Computed values

* cubic ScHfCo4 in F-43m, #216, neutral Hf vacancy (V_Hf), 24 atoms/cell: OFR2 density of states N(E) averaged over approximately E_F ± 0.4 eV 1.097 states/eV per atom, near-E_F spin polarization -41.34 %, total magnetization of the cell 14.42 Bohr magnetons, maximum atom-resolved spin moment 1.296 Bohr magnetons
* Mg4ZnSe5 in R3m, (11-20) surface, 8.3 Å film: HLE17 electron affinity χ 4.04 eV
* tetragonal Al2SnSe in I-42d, #122: r2SCAN-L (remark: doubtful) hole eff. mass (directional harmonic avg.) 0.536 m_0
* corundum-type V2O3 in R-3c, #167, substitutional Mn on the vanadium site (Mn_V), x_Mn = 6.25%: PBEsol (remark: doubtful) density of states N(E) averaged over approximately E_F ± 0.4 eV 0.578 states/eV per atom, near-E_F spin polarization 21.36 %, total magnetization of the cell 17.56 Bohr magnetons, maximum atom-resolved spin moment 3.062 Bohr magnetons
* tetragonal RuAl2 in I4/mmm, #139, substitutional Sb on the Al site (Sb_Al), 1-in-32 replacement: MACE-MPA-0 (machine-learned potential) ΔE_sub 2.00 eV
* zircon-type ScVO4, substitutional Ga on the vanadium site (Ga_V), 1-in-8 replacement: DD-r2SCANH calculated largest spacing between adjacent energy levels near the Fermi level 2.870 eV, calculated ε(lowest unoccupied) − ε(highest occupied) 0.972 eV, total magnetization of the cell 2 Bohr magnetons, maximum atom-resolved spin moment 0.433 Bohr magnetons; vs measured: undoped ScVO4 (I41/amd): optical gap = 3.49 eV (77 K, lowest band of the luminescence excitation spectrum)
* orthorhombic Sr2Rh4BiSb3 in C222, #21, neutral Rh vacancy (V_Rh) (site 2 of 3), pure-element reservoirs, 30-atom supercell: r2SCAN defect formation enthalpy ΔH_f 0.67 eV
* cubic NbVMo2 in Fm-3m, #225: PBEsol (remark: without LO-TO splitting) highest Γ-point phonon frequency 277 cm⁻¹